{"formula": "D022 niobium trialuminide", "sg": "I4/mmm", "xc": "PBEsol", "remark": "without LO-TO splitting", "top zone-centre optical mode [1/cm]": 360}
{"formula": "Ag6AsPS6", "sg": "R3", "xc": "PET-OMAD-S (machine-learned potential)", "volume per atom [Å³ per atom]": 20}
{"formula": "NaCrO2", "sg": "C2/m", "case": "at 8 GPa", "xc": "revTPSS", "calculated band-gap energy [eV]": 1.8}
{"formula": "niobium phosphide", "sg": "I41md", "case": "-3% axial strain in the [110] direction", "xc": "PET-OMAD-S (machine-learned potential)", "remark": "without LO-TO splitting", "top zone-centre optical mode [1/cm]": 408, "observed": "unstrained NbP (non-centrosymmetric body-centred tetragonal (NbAs type), I41md): highest zone-centre phonon 389.2 cm⁻¹ (single crystal, 300 K, polarized micro-Raman)"}
{"formula": "Hf2TiSiO8", "sg": "I-4m2", "case": "+1% biaxial strain in the (001) plane", "xc": "LDA", "directionally averaged hole effective mass (harmonic mean) [mₑ]": 3.442, "strain energy Es [meV/atom]": 2.632, "mean in-plane stress (negative in compression) [GPa]": 3.984}
{"formula": "Sn3C2Ge", "sg": "I-4m2", "xc": "LDA", "ρ [g/cm^3]": 6.588, "mean nearest-neighbor separation [Å]": 2.240, "cell length a [Å]": 3.264, "unit-cell edge length c [Å]": 21.43, "d_avg (Sn site to first-shell neighbours) [Å]": 2.703}
{"formula": "CoPt2Ni", "sg": "I-4m2", "xc": "EAM (force field)", "remark": "without LO-TO splitting", "top zone-centre optical mode [1/cm]": 233}
{"formula": "manganese phosphorus trisulfide", "case": "two-dimensional crystal", "xc": "LDA", "mean nearest-neighbor separation [Å]": 2.120, "vertical distance between the top and bottom atoms [Å]": 2.845, "cell length a [Å]": 5.682, "d_avg (S site to first-shell neighbours) [Å]": 2.072}